Calculated properties

1. GaP (R-3m): PBE+D3(BJ) V/N 20.7 A^3/atom [observed: GaP (F-43m): volume 20.24 Å³/atom (diffraction)]
2. NaLiSbNbS6 (R3): MACE-MPA-0 (machine-learned potential) GH 10.81 GPa, polycrystalline Young's modulus (Hill) 28.44 GPa, C11 66.91 GPa, C12 35.63 GPa, C13 6.55 GPa, C33 31.08 GPa
3. As2Te2Se (R3m): PBE+D4 (remark: doubtful: the gap is so narrow that the bands may be inverted) hole conductivity effective mass (directional harmonic mean) 0.034 m_0
4. orthorhombic tridymite (SiO2) (C2221): r2SCAN meta-GGA ε(0) 3.8 [observed: SiO2 (amorphous, silica glass): static permittivity 3.8 (298 K)]
5. MoWCo4 (F-43m): EAM (force field) V/N 12.9 A^3/atom
6. CrSe2 (P63/mmc), -2% biaxial strain in the (0001) plane: rev-vdW-DF2 lowest zone-center optical phonon frequency (negative if imaginary) 29.63 cm-1
7. K2NiF4-type SnBa2O4, (001) in-plane biaxial strain of -1.5%: PET-OMat-S (machine-learned potential) (remark: without LO-TO splitting) highest phonon wavenumber at q = 0 (without LO–TO splitting) 609 cm-1
8. ordered NbAs0.5P0.5 (Imm2), (001) in-plane biaxial strain of -0.5%: PET-MAD-S 1.6 (machine-learned potential) strain energy Es 0.788 meV/atom, average in-plane normal stress (+ tensile, − compressive) -1.512 GPa
9. MoTa3Se6 (R3): r2SCAN meta-GGA theoretical VBM–CBM gap 0.00 eV
10. Zn3Ni2Ca (P6/mmm): DFT (PBE) net magnetization 0.00 Bohr magnetons per atom
11. AlTlSb2 (P-4m2): DFT (PBE) formation enthalpy 0.00 eV/atom
12. Zn2CdMgO4 (P3m1): DFT (PBEsol) theoretical minimum vertical band gap 0.438 eV